Computed values

We ran MACE-MPA-0 (machine-learned potential) on B2 AlNi (Pm-3m) and found that its volume per atom is 12 Å3/atom. Measurements on it find a volume of 11.96 Å³/atom (diffraction).